Formula  Symmetry  System  Theory  Remark  Result  observed
rock-salt PbSe  -  -  HSE06 hybrid DFT  -  theoretical least direct gap 0.78 eV; theoretical band gap with spin-orbit coupling 0.21 eV; density 8.09 g/cm³; energy above competing phases -337 meV/atom  smallest direct gap 0.29 eV (rocksalt, 300 K), band gap 0.28 eV (direct), density 8.1 g/cm³ (clausthalite, cubic, single crystal)
niobium bromide (NbBr₂)  C2/m, no. 12  -  HSE06 hybrid DFT  -  theoretical least direct gap 1.35 eV  -
Cu2ZnGeTe4  I-42m  no spin  HSE06 hybrid DFT  -  theoretical least direct gap 0.58 eV; density 5.86 g/cm³  Cu2ZnGeTe4 (stannite, I-42m): density 6.067 g/cm³ (300 K, X-ray)
Cu₂ZnSiTe₂Se₂  C2, no. 5  -  HSE06 hybrid DFT  -  theoretical least direct gap 1.48 eV  -
cesium gallium telluride (CsGaTe₂)  C2/c, no. 15  -  HSE06 hybrid DFT  -  theoretical least direct gap 2.38 eV  -
BaNdEuNbO₆  P1̄, no. 2  -  HSE06 hybrid DFT  4f levels left out  theoretical least direct gap 1.71 eV  -
Pr₃AsS₅Cl₂  Cc, no. 9  -  HSE06 hybrid DFT  4f levels left out  theoretical least direct gap 3.13 eV; theoretical band gap with spin-orbit coupling 3.11 eV  -
GaGeSe  R3̄m, no. 166  -  HSEsol  -  theoretical least direct gap 1.05 eV; density 5.07 g/cm³; energy above competing phases 10 meV/atom  -
thallium erbium telluride (TlErTe₂)  R3̄m, no. 166  -  HSE06 hybrid DFT  4f levels left out  theoretical least direct gap 2.01 eV  -
corundum-type Mg₄Nb₂O₉  -  -  HSE06 hybrid DFT  -  theoretical least direct gap 5.28 eV  -
Cu2ZnIn2S5  Cm  -  HSE06 hybrid DFT  -  theoretical least direct gap 1.17 eV  -
Ba₃Bi₂Te₂S₄  R3̄m, no. 166  -  HSE06 hybrid DFT  -  theoretical least direct gap 1.12 eV  -
BaTe3  P-421m  -  HSE06 hybrid DFT  -  theoretical least direct gap 1.59 eV; theoretical band gap with spin-orbit coupling 1.40 eV; density 6.06 g/cm³; energy above competing phases 10 meV/atom  -
ZnSnSbAs  Cc  -  r2SCANh  -  theoretical least direct gap 0.58 eV; density 5.63 g/cm³; energy above competing phases 13 meV/atom  -
GeAs₂Te₄  R3m, no. 160  -  HSE06 hybrid DFT  -  theoretical least direct gap 0.05 eV  -
lutetium bismuth oxide (LuBiO₄)  P42₁2, no. 90  -  B3LYP  -  theoretical least direct gap 2.42 eV; density 9.54 g/cm³  -
Cs4Ga2Se5  P-1  -  HSE06 hybrid DFT  -  theoretical least direct gap 3.25 eV  -
Li2C2O4  P21/c  -  HSE06 hybrid DFT  -  theoretical least direct gap 5.34 eV  -
MgZrMo3O12  Pna21  -  HSEsol  -  theoretical least direct gap 5.09 eV; density 3.28 g/cm³; energy above competing phases -10 meV/atom  -
barium magnesium oxide (BaMg₂O₃)  Immm, no. 71  -  HSE06 hybrid DFT  -  theoretical least direct gap 4.93 eV; theoretical band gap with spin-orbit coupling 4.70 eV; density 4.92 g/cm³; energy above competing phases 47 meV/atom  -
TiAs₂O₇  C2/c, no. 15  -  HSE06 hybrid DFT  -  theoretical least direct gap 4.85 eV  -
magnesium iron gallium oxide (MgFeGaO₄)  P4₁22, no. 91  -  HSE06 hybrid DFT  -  theoretical least direct gap 3.38 eV  -
2H-AgAlO₂  -  -  HSE06 hybrid DFT  -  theoretical least direct gap 4.09 eV; theoretical band gap with spin-orbit coupling 2.87 eV; density 6.28 g/cm³; energy above competing phases -32 meV/atom  AgAlO2 (β, cristobalite type): band gap 2.83 eV
strontium chromium fluoride (SrCrF₄)  I4/mcm, no. 140  -  r2SCAN+U  -  theoretical least direct gap 3.26 eV  -
wurtzite-stannite Cu₂CdGeS₄  -  -  HSE06 hybrid DFT  -  theoretical least direct gap 1.67 eV; theoretical band gap with spin-orbit coupling 1.67 eV  band gap 2.05 eV (orthorhombic wurtzite-like, quoted from earlier experiment), band gap 2.04 eV (powder, external quantum efficiency edge)
corundum (Al₂O₃)  -  -  HSE06 hybrid DFT  -  theoretical least direct gap 8.14 eV  band gap 8.7 eV (hR10, ceramic, >99% purity)
strontium yttrium tantalum oxide (Sr₂YTaO₆)  I4/m, no. 87  -  HSE06 hybrid DFT  -  theoretical least direct gap 5.51 eV  Sr2YTaO6 (P21/c): band gap 4.7 eV (powder, diffuse reflectance)
Sr3SiO5  I4/mcm  -  HSE06 hybrid DFT  -  theoretical least direct gap 5.59 eV  -
gold tin phosphide (Au₃SnP₇)  P2₁/m, no. 11  -  HSE06 hybrid DFT  -  theoretical least direct gap 0.76 eV; theoretical band gap with spin-orbit coupling 0.47 eV  -
rubidium lithium tin oxide (RbLiSnO₂)  C2/m, no. 12  -  HSE06 hybrid DFT  -  theoretical least direct gap 3.33 eV  -
aluminum ruthenium oxide (AlRuO₄)  P2₁/c, no. 14  -  HSE06 hybrid DFT  -  theoretical least direct gap 1.84 eV  -
Ba4CaCrSi8B4O28  Fmm2  -  PBE0  -  theoretical least direct gap 5.51 eV; density 3.69 g/cm³; energy above competing phases 4 meV/atom  -